crystal	space group	case	observed	method	remark	result
Fe2CoPb	F-43m	-	-	AM05	-	magnetic moment per atom 1.41 μB/atom
Sr2TiGeO6	Fm-3m	-	-	LDA	without LO-TO splitting	highest optical phonon frequency at Γ 853 cm^-1
TiNb5	Cmmm	at 10 GPa	-	r²SCAN	-	longest Ti bond length in the first coordination shell 2.821 Å; ΔV/V0 -5.431 %
MgPbF6	R-3	-	-	optB88-vdW	-	formation energy -2.71 eV atom⁻¹
AlBAs2	R3m	under uniaxial strain of -1% in the [1-100] direction	-	PBEsol on HSE06 bands + spin-orbit coupling	-	directionally averaged electron mobility at 300 K 514.8 cm²/Vs; average electron mobility perpendicular to the stress at 300 K 567.8 cm²/Vs
ordered TiWGe0.5Si0.5	P4mm	-	-	LDA	-	cell volume per atom 15.3 A^3/atom
MgCuPtZn3	Amm2	-	-	OFR2	doubtful: it includes the strain energy of another functional's geometry	enthalpy of mixing ΔH_mix from the P6/mmm end members MgPt2Zn3 and MgCu2Zn3 -24.11 meV atom⁻¹
InWN3	P21/m	-	-	GGA-PBEsol	-	cell volume per atom 15.2 A^3/atom
ZrIrCuIn	F-43m	-	-	rSCAN	-	density of states N(E) averaged over approximately EF ± 0.2 eV 0.665 states/eV per atom; average vF 3.950 10⁵ m/s
GaAl2N3	I-4m2	-	-	PET-OMat-S+D3(BJ) (machine-learned potential)	-	mean κ_lat (T = 300 K) 119.9 W m⁻¹ K⁻¹; lattice contribution to the thermal conductivity normal to the c axis at 300 K 141.4 W m⁻¹ K⁻¹; orientation-averaged phonon thermal conductivity at 300 K for isotopically pure material 126.1 W m⁻¹ K⁻¹
CsKSe	P42/mmc	-	-	PET-OMat-S (machine-learned potential)	-	G_VRH 3.93 GPa; E_VRH 10.78 GPa; elastic constant C11 21.30 GPa; elastic constant C12 12.25 GPa; elastic constant C13 8.49 GPa; elastic constant C33 24.06 GPa
SiP	P-3m1	+2% biaxial strain in the (0001) plane, other dimensions held	unstrained SiP (Cmc21): band gap 1.71 eV	HSE06+D3(BJ)	-	theoretical Eg 1.04 eV
PbPtO4	I41md	on the lattice of SnPtO4	-	GGA-PBEsol	-	lowest zone-centre optic mode frequency (negative when imaginary) -164.7 cm^-1
ZrGeO4	I41/amd	+1% biaxial strain in the (001) plane, other dimensions held	-	optPBE-vdW	-	theoretical Eg 4.02 eV
SrMoF6	I4/m	-	-	GGA-PBEsol	-	formation energy -3.00 eV atom⁻¹
ordered PtCd0.5Zn0.5	P4/mmm	-	-	GGA-PBEsol	-	formation energy -0.46 eV atom⁻¹
Ta2ZrAsP2	Amm2	-	-	r²SCAN	-	density of states N(E) averaged over approximately EF ± 0.2 eV 0.691 states/eV per atom; direction-averaged Drude plasma frequency 3.037 eV; (ρλ)_avg over directions 17.42 10⁻¹⁶ Ω m²
Ti4STe7	P3m1	on the lattice of Mo4STe7	-	rVV10	-	density of states N(E) averaged over approximately EF ± 0.4 eV 0.822 states/eV per atom
RuAsSe	P21/c	-	-	r²SCAN	-	cell volume per atom 17.7 A^3/atom
ScGe2SbSeS4	Cm	-	-	r²SCAN	-	cell volume per atom 24.0 A^3/atom
TaW2	Cmcm	-	-	HSE	-	lowest zone-centre optic mode frequency (negative when imaginary) 125.5 cm^-1
La3CAs	Pm-3m	in the La3CSb lattice	-	r2SCAN+D3(BJ)	-	density of states N(E) averaged over approximately EF ± 0.2 eV 0.725 states/eV per atom
SrMg2Sn2	I4/mmm	-	-	GGA-PBEsol	without LO-TO splitting	highest optical phonon frequency at Γ 301 cm^-1
AlInWO6	P312	biaxially strained by -2% in the (10-10) plane	-	GGA-PBEsol	-	cell volume per atom 10.3 A^3/atom
nickel monosilicide	Immm	-	-	LDA	-	density of states N(E) averaged over approximately EF ± 0.2 eV 0.495 states/eV per atom; average vF 4.362 10⁵ m/s
Sc2N	P63mc	biaxially strained by +3.6% in the (11-20) plane	-	r2SCAN+D3(BJ)-ATM	-	cell volume per atom 16.8 A^3/atom
Ba2MgB2O6	R-3m	-	-	r²SCAN	-	G_VRH 29.42 GPa; E_VRH 80.40 GPa; elastic constant C11 237.6 GPa; elastic constant C12 109.5 GPa; elastic constant C13 46.61 GPa
SrNiSn3	Fmm2	-	-	HSEsol	-	density of states N(E) averaged over approximately EF ± 0.4 eV 0.287 states/eV per atom
HfIr4Al3	P4/mmm	-	-	MS-B86bl	-	formation energy -0.98 eV atom⁻¹
ordered Cd0.2Hg0.8Se0.6Te0.4	Imm2	biaxially strained by +1.6% in the (001) plane	-	r²SCAN	-	cell volume per atom 32.0 A^3/atom
YScIn2N4	C2/m	biaxially strained by +1.2% in the (001) plane	-	r²SCAN	-	longest In bond length in the first coordination shell 2.424 Å; lattice strain perpendicular to the (001) planes -0.975 %
Sr2HgO2Br2	C2/m	-	-	r2SCAN+D3(BJ)	-	cell volume per atom 23.2 A^3/atom